Calculated properties

1. GeSiN2O (space group Cm, monoclinic), -1.2% biaxial strain parallel to (001): GGA-PBEsol lattice parameter a 10.07 angstrom, lattice constant b 2.949 angstrom, lattice parameter c 4.799 angstrom, volumetric mass density 3.789 g/cc, mean nearest-neighbor separation 1.701 angstrom, maximum distance from Ge to its first-shell neighbors 1.840 angstrom
2. MoTaTi2Si4 (space group Pmm2, orthorhombic), -1.5% biaxial strain parallel to (001): GGA-PBE lattice parameter a 2.986 angstrom, lattice constant b 8.012 angstrom, lattice parameter c 4.999 angstrom, volumetric mass density 6.733 g/cc, mean nearest-neighbor separation 2.597 angstrom, shortest Ta nearest-neighbour distance 2.654 angstrom
3. HgCdSe2 (space group P3m1, trigonal): HSE06 hybrid DFT calculated direct gap E_g,dir 0.560 eV
4. Na2Be2O3 (space group P21/c), +2.25% shear strain between [001] and [010]: CHGNet 0.3.0 (machine-learned potential) (remark: without LO-TO splitting) highest-frequency Γ mode without LO–TO splitting 841 cm-1
5. Al6Cu2Rh (space group I4/mmm, tetragonal), at 3 GPa: MS2 average volume per atom 15.7 A^3/atom
6. Cu2AgPt (space group C2/m, monoclinic), in the PtNiCu2 lattice: GGA-PBEsol mean nearest-neighbor separation 2.550 angstrom, average distance from the Ag site to its 12 nearest neighbors 2.583 angstrom
7. Mo5W3N8 (space group P-3m1, trigonal): PET-OMAD-S (machine-learned potential) softest optical mode frequency at q = 0 (negative if unstable) -150.4 cm-1
8. nickel monosilicide (space group P63/mmc, hexagonal): MACE-MPA-0 (machine-learned potential) average volume per atom 12.7 A^3/atom; vs lab value: NiSi (Pnma): volume 12.09 Å³/atom (diffraction)
9. Fe2Co3Pt3 (space group P-4m2), -1.6% biaxial strain in the (001) plane: EAM (force field) average volume per atom 12.3 A^3/atom
10. Co6MoW (space group P-6m2, hexagonal), +1% biaxial strain parallel to (0001): GGA-PBEsol average DOS within approximately ±0.2 eV of the Fermi level 0.762 states/eV per atom, spin polarisation near the Fermi level -8.10 %, largest local magnetic moment (spin contribution) 0.330 μ_B, strain energy 3.902 meV/atom, average in-plane stress (tensile positive) 5.881 GPa
11. Ag6RhIr (space group P-6m2, hexagonal): vdW-DF-cx calculated band gap 0.00 eV
12. Al4Co (space group R-3m, rhombohedral): GGA-PBE average DOS within approximately ±0.2 eV of the Fermi level 0.491 states/eV per atom, spin polarisation near the Fermi level -19.25 %, largest local magnetic moment (spin contribution) 0.624 μ_B, polarization-averaged intraband plasma energy 7.147 eV, ab-plane unscreened plasma frequency 7.005 eV, ħω_p,c 7.424 eV
13. GaAlAs2 (space group P3m1), +3.6% biaxial strain in the (0001) plane: revPBE+SOC electron effective mass m* 0.13 m_e
14. tetragonal RuTa: MACE-MPA-0 (machine-learned potential) average volume per atom 16.0 A^3/atom; vs lab value: volume 15.96 Å³/atom (diffraction)
15. Al3YO6 (space group R3, rhombohedral): MACE-MPA-0 (machine-learned potential) bulk modulus K 184 GPa
16. Ag2Ni3Ru5 (space group Cmmm, orthorhombic), in the Ru5Pt3Ag2 lattice: GGA-PBE mean nearest-neighbor separation 2.642 angstrom, average distance from the Ni site to its 12 nearest neighbors 2.753 angstrom
17. AgScRb2Br6 (space group Fm-3m, cubic), +1.5% biaxial strain parallel to (111): PET-OMat-S (machine-learned potential) average volume per atom 34.3 A^3/atom
18. Al4GaP5 (space group Imm2, orthorhombic): PET-MAD-S 1.6+D3(BJ) (machine-learned potential) G_Hill 48.64 GPa, Hill-averaged Young's modulus 121.9 GPa
19. trigermanium tetranitride (space group I-43d, cubic), -1.5% biaxial strain parallel to (111): GGA-PBE (remark: doubtful) hole conductivity effective mass (directional harmonic mean) 1.473 m_e
20. silicon monophosphide, ultrathin sheet, ε_biax = -1% in plane: GGA-PBEsol electron affinity χ 3.92 eV
21. AlIn4N5 (space group C2/m, monoclinic): GGA-PBEsol (remark: doubtful) hole conductivity effective mass (directional harmonic mean) 0.506 m_e
22. 4H-zinc monosulfide (space group P63mc, hexagonal), +1.6% biaxial strain parallel to (0001): GGA-PBE strain energy 4.405 meV/atom, average in-plane stress (tensile positive) 2.147 GPa
23. MgCu2 (space group Fd-3m): GGA-PBE softest optical mode frequency at q = 0 (negative if unstable) 102.4 cm-1
24. VCo6O8 (space group R-3m, rhombohedral): PBE+U largest local magnetic moment (spin contribution) 2.670 μ_B